Computed values

NiMnSc₂O₆ [P2₁/c] | N12 | largest atomic spin magnetic moment 2.712 Bohr magnetons
wurtzite magnesium telluride [P6₃mc], uniaxial [112̄0] strain of -4.5% | DFT (PBEsol) | harmonic mean of the directional hole effective masses 0.463 m_0 | E_strained − E_unstrained 7.412 meV atom⁻¹ | uniaxial stress (tension positive) -1.604 GPa
Sc₄AsSe₄ [C2/m] | hybrid DFT (HSE06) | formation energy from the elements -1.88 eV per atom
digallium pentatelluride [C2/c] | rVV10 | crystal density 5.568 g/cm³ | nearest-neighbor distance averaged over all atoms 2.726 angstrom | lattice parameter a 16.24 angstrom | b lattice parameter 4.277 angstrom | unit cell dimension c 40.70 angstrom | angle between the a and c axes of the conventional cell 100.2 deg; vs observed: Ga2Te5 (tetragonal, I4/m): density = 5.85 g/cm³ (single crystal, directly measured density)
Ga₄CoRuSc₃ [P6̄] | SevenNet-l3i5 (machine-learned potential) | elastic modulus C44 34.94 GPa | VRH Poisson's ratio 0.373 | aggregate compressional wave velocity VP 4.955 km s⁻¹ | transverse elastic wave velocity in the polycrystal 2.233 km s⁻¹ | elastic-constant Debye temperature TD 294.2 K
calcium plumbate [I4/mmm], at the lattice parameters of Ca₂ZrO₄ | hybrid DFT (HSE06) | nearest-neighbor distance averaged over all atoms 2.092 angstrom | Pb-site bond length averaged over the 6 nearest neighbours 2.066 angstrom
SnPtS4 [P3m1] | B3LYP | computed lowest direct band-gap energy E_dir 2.620 eV
Rh₂MnS₄ [Fd3̄m] | PBEsol+DMFT | maximum long-time d-shell magnetic moment in the paramagnetic phase 4.685 Bohr magnetons | largest equal-time local magnetic moment of any d shell 4.723 Bohr magnetons
stannite CdCu₂SiTe₄ [I4̄2m], (100) in-plane biaxial strain of -4.5%, no out-of-plane cell relaxation | MACE-MPA-0 (machine-learned potential) | E_strained − E_unstrained 40.07 meV atom⁻¹ | ⟨σ∥⟩ (tension positive) -5.462 GPa
C₁₀H₁₈Br₂N₄Te₂Sn [P1̄] | HSE12 | computed E_gap 4.07 eV
InAl3P4 [Amm2], +1% biaxial strain in the (100) plane | OFR2 | E_strained − E_unstrained 2.051 meV atom⁻¹ | ⟨σ∥⟩ (tension positive) 1.611 GPa
Sn₂PdCuS₆ [Cm] | rev-vdW-DF2 | electronic density of states near the Fermi level (within about 0.2 eV) 0.260 states/eV per atom | spin polarization near the Fermi level -32.91 % | largest atomic spin magnetic moment 0.213 Bohr magnetons
Y2ScTiO6 [R-3] | DFT (LDA) (remark: doubtful: it includes the strain energy of another functional's geometry) | formation energy from the elements -3.68 eV per atom
PtCePO [P4/nmm] | DFT (r2SCAN) | electronic density of states near the Fermi level (within about 0.2 eV) 1.198 states/eV per atom
InPd₃NiSc [R3m] | PET-OMat-S (machine-learned potential) | V/N 16.6 Å³/atom
TiNi5 [Cmmm], +0.75% biaxial strain in the (001) plane | r2SCAN+rVV10 | V/N 11.0 Å³/atom
ordered Ga₀.₃₇₅Al₀.₆₂₅P₀.₁₂₅As₀.₈₇₅ [Pm], uniaxial [001] strain of -0.8% | DFT (PBEsol) | electron effective mass 0.13 m_0
Ni₂RuW [I4/mmm] | DFT (r2SCAN) | formation energy from the elements 0.01 eV per atom
Mg3Cd2Zn3O8 [Cm] | SevenNet-0 (machine-learned potential) (remark: without LO-TO splitting) | highest optical phonon frequency at Γ 573 cm-1
Ga4In4P5As3 [Pmm2] | DFT (PBEsol) | electron effective mass 0.04 m_0
orthorhombic silicon diselenide [Ibam], (001) in-plane biaxial strain of -1.5% | r2SCAN+D3(BJ) | E_strained − E_unstrained 1.240 meV atom⁻¹ | ⟨σ∥⟩ (tension positive) -0.443 GPa
SrCu2GeSb2 [P-3m1], +2% biaxial strain in the (0001) plane | hybrid DFT (HSE06) | computed E_gap 0.00 eV
C2H12Al2N2 [P21/c] | r2SCAN+D3(BJ) | electron effective mass 1.00 m_0
PuNaCO₅ [P6₃/mmc], (112̄0) in-plane biaxial strain of +2.4% | LDA+U | net spin moment 0.38 μB/atom
neon [Fm3̄m] | r2SCAN+D4 (remark: doubtful) | harmonic mean of the directional hole effective masses 5.467 m_0
Mo₂AgScO₈ [P3̄m1] | DFT (PBEsol) (remark: doubtful) | electron effective mass 1.41 m_0
InCoMn₂ [F4̄3m], (001) in-plane biaxial strain of +2.4% | DFT (LDA) (remark: doubtful) | electronic density of states near the Fermi level (within about 0.2 eV) 0.623 states/eV per atom | mean magnitude of the group velocity on the Fermi surface 1.662 10⁵ m/s | spin polarization near the Fermi level 12.58 % | largest atomic spin magnetic moment 2.888 Bohr magnetons
lead metavanadate [Pmma] | BLYP (remark: doubtful: the gap is so narrow that the bands may be crossed or inverted) | computed E_gap 0.14 eV; vs observed: PbV2O6 (Pnma): band gap = 2.6 eV
C₃H₃ClN₂O₃ [P2₁/m] | rVV10 | computed E_gap 2.89 eV
C4H9PO4S [Pc], +1% uniaxial strain along [001] | HSE06+D3(BJ) | computed lowest direct band-gap energy E_dir 5.433 eV | harmonic mean of the directional hole effective masses 1.748 m_0
C₁₀H₈Br₂Cl₂P₂Pt [P1̄] | HSE06+D3(BJ) | formation energy from the elements -0.08 eV per atom
C₁₈H₈B₂N₄O₄ [P1̄] | EV93 (remark: doubtful) | electron effective mass 2.86 m_0